compound	symmetry	system	functional	remark	result	experiment
PdCs₂C₂	#164	at 0.5 GPa	PBE	-	lattice parameter a 5.680 angstrom; lattice parameter c 5.299 angstrom; ρ 4.445 g/cm^3; mean nearest-neighbour (NN) spacing 2.242 angstrom; minimum distance from Pd to its nearest neighbors 2.015 angstrom; longest Pd–X distance (X = first-shell neighbor) 2.015 angstrom	PdCs2C2 (P-3m1) at ambient pressure: a = 5.624, c = 5.298 Å (diffraction)
Pd₃Ir	#187	at 2 GPa	PBEsol	-	total density of states (TDOS) at EF 1.734 states/eV per atom	-
nickel monoselenide (NiSe)	#131	-	PBEsol	without LO-TO splitting	highest-frequency Γ mode without LO–TO splitting 316 cm-1	-
Ti₇HfSi₇Ge	#6	at 4.5 GPa	r²SCAN	-	cell volume per atom 14.8 Å3/atom	-
ordered Ga₀.₅Al₀.₅N	#160	-	r²SCAN	-	hole effective mass (harmonic mean over directions) 0.530 m_e	-
zinc silicon nitride (ZnSiN₂)	#187	-	PBEsol	doubtful	enthalpy of formation 0.28 eV per atom	-
FeY₂C₄	#72	-	PBE	-	cell volume per atom 13.0 Å3/atom	-
monoclinic hafnium dioxide	-	-	HSE06@PBE	-	theoretical direct band gap 5.897 eV	smallest direct gap = 5.61 eV (monoclinic, powder, 300 K, diffuse reflectance)
GaIn₂Sb₃	#8	-	MACE-MPA-0 (machine-learned potential)	-	Debye temperature derived from elastic moduli 197.0 K	-
GaTlIn₂Te₄	#23	-	PET-OMat-S (machine-learned potential)	-	cell volume per atom 33.1 Å3/atom	-
RhAl	#12	-	MACE-MPA-0 (machine-learned potential)	-	enthalpy of formation -0.92 eV per atom	RhAl (Pm-3m): formation enthalpy = -212.7 kJ/mol (powder, direct synthesis calorimetry)
molybdenum(IV) telluride (MoTe₂)	-	free-standing 2D crystal, in-plane uniaxial ε = +1.6%, ⊥ shortest lattice translation	HSE06@PBE	-	conduction band minimum below the vacuum level 3.31 eV	-